First-principles data

We ran DFT-r2SCAN on B2 ZrOs and found that its volume is 18 Å³ per atom. As measured, it has a volume of 17.37 Å³/atom (diffraction).